Simulation summary

When TiGe2 (P6222) is calculated with HSE06, the volume is 16 Å³/atom. Experimentally, TiGe2 (Fddd) has a volume of 15.97 Å³/atom (diffraction).
When InAl2PSb2 (P3m1) is calculated with WC, the density of electronic states g(E) within roughly 0.2 eV on either side of the Fermi level is 0.043 states/eV per atom.
We ran r2SCAN on TiVI6 (P-31m) (lattice fixed to that of ZrVI6) and found that its highest spin magnetic moment among all atomic sites is 2.517 μ_B.
We ran vdW-DF-C09 on LaIrSn3 (I4mm) and found that its density of electronic states g(E) within roughly 0.2 eV on either side of the Fermi level is 0.349 states/eV per atom.
When Ti3Cu2NiGaAl2 (Amm2) is calculated with PBEsol, the density of electronic states g(E) within roughly 0.2 eV on either side of the Fermi level is 0.653 states/eV per atom, the G_H is 68.90 GPa, the polycrystalline Young's modulus (Hill) is 178.2 GPa, the Poisson's ratio ν_H in the Hill approximation is 0.293, the longitudinal wave speed c_L in a polycrystal is 6.279 km s⁻¹ and the aggregate shear-wave velocity V_S is 3.395 km s⁻¹.
When TlInS2 (R3m) is calculated with MGGAC, the reciprocal of the direction-averaged inverse hole effective mass is 0.385 m_e.
We ran PBEsol on SrTiP2O8 (P-3) and found that its total (electronic + ionic) dielectric constant is 27.
When BaTa2O6 (P4/mmm) is calculated with PBEsol, the lowest zone-centre optic mode frequency (negative when imaginary) is 67.75 cm^-1, the average high-frequency dielectric constant is 5.484, the directionally averaged linear coefficient of thermal expansion (CTE) at 300 K is 7.164 ppm/°C, the linear thermal expansion coefficient perpendicular to the c axis at 300 K is -0.860 ppm/°C, the c-axis coefficient of thermal expansion (CTE) at 300 K is 23.21 ppm/°C and the macroscopic Grüneisen parameter at 300 K is 1.922.
We ran PET-OMat-S (machine-learned potential) on AgAuZnSiTe4 (I-4) and found that its heat of formation is -0.1 eV per atom.
We ran HSE06 on AlTaW4 (Cmmm) and found that its bulk modulus B_0 is 253 GPa.
We ran PBEsol on HSE06 bands + spin-orbit coupling on ordered Mg0.5Cd0.5Se0.5Te0.5 (R3m) (remark: doubtful) and found that its electron mobility averaged over all directions at 300 K is 468.9 cm2/V·s and its basal-plane component of the electron mobility tensor at 300 K is 463.7 cm2/V·s.
We ran M06-SX on rhombohedral BaBiO3 (R-3) (+1.6% [0001] uniaxial strain) and found that its calculated VBM–CBM gap is 1.3 eV.